Computed values

Crystal	Symmetry	System	measured	Theory	Remark	Result
CrMn2GaN	P4/mmm	-3% biaxial strain in the (001) plane	-	DFT (LDA)	doubtful	energy relative to the unstrained cell 38.00 meV/atom
GeSnS₂Se₂	-	2D sheet, uniaxial Δa/a0 = +2.4%, with a the shortest lattice vector	-	DFT-r2SCAN	-	ionization potential 6.44 eV
ZnSnO₃	C2/m	-	-	DFT-PBEsol	-	volume 12.2 Å³ per atom
MoTe2	-	sheet, +1.2% biaxial strain in its plane	-	Stillinger-Weber (force field)	-	energy relative to the unstrained cell 3.428 meV/atom; mean in-plane stress, positive in tension 1.211 N/m
wurtzite CdS	P6₃mc	(101̄0)-plane biaxial strain: +1%	unstrained CdS (P63mc): band gap 2.42 eV	HSE06@PBE	-	theoretical band gap 2.04 eV
hexagonal close-packed Ru	-	shear strain of +1.12% between the [0001] and [11̄00] directions	-	DFT-PBEsol	-	mean distance to the nearest neighbour 2.619 Å; shortest distance from Ru to its first shell of neighbours 2.619 Å; longest distance from Ru to its first shell of neighbours 2.690 Å
Ni₂AuSn	P4/mmm	(001)-plane biaxial strain: +3.6%	-	DFT-r2SCAN	-	volume 14.6 Å³ per atom
MoC	P63mc	-	-	DFT-PBEsol	-	density of states within about 0.2 eV of the Fermi level 0.423 states/eV per atom
FeCoPdNi	Pmmm	+3% uniaxial strain along [010]	-	SevenNet-l3i5 (machine-learned potential)	-	energy relative to the unstrained cell 3.779 meV/atom; uniaxial stress, positive in tension 3.317 GPa
Hf	Fm3̄m	-	Hf (P63/mmc): longitudinal speed of sound 3840 m/s, or 3.84 km/s (polycrystal), Debye temperature 252 K (low-temperature value); Hf (hcp, P63/mmc): Poisson's ratio 0.3, transverse speed of sound 2000 m/s	AM05	-	elastic constant C44 69.63 GPa; Poisson's ratio (Hill average) 0.305; longitudinal speed of sound in a polycrystal 3.553 km/s; transverse speed of sound in a polycrystal 1.882 km/s; elastic Debye temperature 224.9 K
RuIr	P4/mmm	shear strain of +2.25% between the [001] and [110] directions	-	MACE-MPA-0 (machine-learned potential)	without LO-TO splitting	highest zone-center phonon frequency 160 cm⁻¹
Co₃O₄	Fd3̄m	-	formation enthalpy -891 kJ/mol	DFT-PBE	doubtful	formation energy -0.90 eV per atom